{"compound": "V2CrGaO6", "space_group": "R3", "method": "r²SCAN+rVV10", "calculated widest gap in the density of states around E_F [eV]": 0.682, "calculated highest occupied to lowest unoccupied eigenvalue gap [eV]": 0.273}
{"compound": "YSe2", "space_group": "P-1, #2", "method": "HSE", "volume [Å³ per atom]": 26.5}
{"compound": "(11-20) Y2PdAs2 surface", "space_group": "P6_3mc, #186", "system": "4.2 Å slab", "method": "rMS-RPBEl", "VBM depth below vacuum [eV]": 3.99}
{"compound": "Sc5AgSe8", "space_group": "I-4m2", "method": "GGA-PBEsol", "cell parameter a [Å]": 7.871, "unit-cell edge length c [Å]": 11.12}
{"compound": "CaPdO3", "space_group": "P6_322, #182", "system": "Sr at the Ca position (Sr_Ca), 1 out of 6", "method": "DSH", "calculated widest gap in the density of states around E_F [eV]": 4.572, "calculated highest occupied to lowest unoccupied eigenvalue gap [eV]": 4.572}
{"compound": "(100) NbPd2 surface", "space_group": "I4/mmm, #139", "system": "10.0 Å slab", "method": "r²SCAN+D3(BJ)", "work function Φ [eV]": 4.32}
{"compound": "beta-LiFePO4", "system": "Cu at the Fe position (Cu_Fe), 1 out of 4", "method": "WC", "remark": "doubtful: the moment doesn't fit the electron count, so bands are partly filled on this k-mesh", "total magnetization of the cell [μB]": 12.74, "largest local spin magnetic moment μ_spin [μB]": 3.778}
{"compound": "V5Ru6Si", "space_group": "Cmmm", "system": "neutral V vacancy (next to 8 Ru), 36-atom cell", "method": "HSE", "DOS near E_F (about ±0.4 eV) [states/eV per atom]": 0.682}
{"compound": "Mo2ReSSe5", "space_group": "Cm, #8", "system": "ultrathin sheet, thickness of 2 layers", "method": "HSE06+D3(BJ)", "work function Φ [eV]": 3.99}
{"compound": "SrPtGa3", "space_group": "Cmcm", "system": "(100) surface, 12.6 Å film", "method": "GAM", "work function Φ [eV]": 3.69}
{"compound": "L21 NbCo2Al", "expt.": "ordered moment = 0.67 μB (for Co)", "method": "optB88-vdW", "DOS near E_F (about ±0.4 eV) [states/eV per atom]": 0.521, "spin polarization ratio near the Fermi energy [%]": 13.79, "largest local spin magnetic moment μ_spin [μB]": 0.991}
{"compound": "LaBi2Sb2", "space_group": "Cmcm", "system": "(001) surface, 7.1 Å film", "method": "GGA-PBEsol", "surface energy σ [J/m²]": 0.56}
{"compound": "ordered Hg0.4Zn0.6Se0.1S0.1Te0.8", "space_group": "Cm, #8", "method": "r²SCAN", "volume [Å³ per atom]": 29.7}
{"compound": "Cr4GeC2P", "space_group": "P-6m2, #187", "system": "S at the P position (S_P), 1 out of 4", "method": "r²SCAN", "ΔE_sub [eV]": -0.43}
{"compound": "PtNiSb4", "space_group": "P2/m", "method": "r²SCAN+rVV10", "volume [Å³ per atom]": 22.2}
{"compound": "Y6RuI10", "space_group": "P-1", "method": "HSE", "calculated widest gap in the density of states around E_F [eV]": 1.638, "calculated highest occupied to lowest unoccupied eigenvalue gap [eV]": 0.746}
{"compound": "Ta3VCu2", "space_group": "Amm2, #38", "method": "PET-OMAD-S (machine-learned potential)", "θ_D from elastic constants [K]": 255.8}
{"compound": "Ni2PtF8", "space_group": "C2/m, #12", "method": "GAM", "remark": "not the ground state", "net magnetic moment μ [μB/atom]": 0.36}
{"compound": "ordered SnS0.5Se1.5", "space_group": "P1, #1", "system": "Te at the Se position (Te_Se) (site 5 of 6), 1 out of 12", "method": "r²SCAN+D3(BJ)", "cell parameter a [Å]": 3.807, "b-axis lattice constant [Å]": 6.581, "unit-cell edge length c [Å]": 13.03, "average of the 3 shortest interatomic distances from the doping site [Å]": 2.875, "change in average atomic volume [%]": 1.958}
{"compound": "Pr2Ni2O3N", "space_group": "Fmmm", "method": "GGA-PBEsol", "calculated band gap [eV]": 0.00}
{"compound": "Mo3Ga4", "space_group": "Immm, #71", "method": "r²SCAN", "mass per unit volume [g/cm3]": 8.974, "mean nearest-neighbour (NN) spacing [Å]": 2.560, "cell parameter a [Å]": 2.701, "b-axis lattice constant [Å]": 4.440, "unit-cell edge length c [Å]": 17.49, "mean bond length at the Ga site for 2-fold coordination [Å]": 2.538}
{"compound": "Ge4SSe3", "system": "Te substituting for Se (site 1 of 2) in a sheet, 8.33% Te", "method": "WC", "calculated widest gap in the density of states around E_F [eV]": 0.899, "calculated highest occupied to lowest unoccupied eigenvalue gap [eV]": 0.899}
{"compound": "HfTiNi2Si2", "space_group": "R3m", "system": "(11-20) surface, 9.9 Å film", "method": "r²SCAN", "remark": "doubtful: the gap is so narrow that the bands may be crossed or inverted", "calculated direct gap E_g,dir [eV]": 0.042}
{"compound": "(11-20) Pt3Cu4Al surface", "space_group": "R3m, #160", "system": "6.8 Å slab", "method": "r²SCAN+D3(BJ)", "surface energy σ [J/m²]": 2.18}